First-principles data

GGA-PBE predicts that Mo3Ru5 [Pmm2, #25] (+3% isotropic strain within the (001) plane) has a volume of 15 Å³/atom.
PBE+D4 gives layered alpha-lithium aluminate a volume of 8 Å³/atom. In the lab, LiAlO2 (P41212) shows a volume of 10.52 Å³/atom (diffraction).
PET-OMat-S (machine-learned potential) gives SnSiO4 [P2, #3] (uniaxial [010] strain of +2%) a volume of 15 Å³/atom.
PW91 gives PbGe [F-43m, #216] a volume of 34 Å³/atom.
DFT-LDA predicts that InGaSb2 [P3m1] has a volume of 31 Å³/atom.
GGA-PBEsol gives manganese telluride [I-4m2, #119] a volume of 29 Å³/atom. Experimentally, MnTe (P63/mmc) has a volume of 26.62 Å³/atom (diffraction).
GGA-PBEsol gives alpha-tin [Fd-3m, #227] a volume of 35 Å³/atom. As measured, it has a volume of 34.19 Å³/atom (diffraction).
MACE-MPA-0+D3(BJ) (machine-learned potential) predicts that Zn2SnGeO6 [R3, #146] (uniaxial [0001] strain of -1.5%) has a volume of 11 Å³/atom.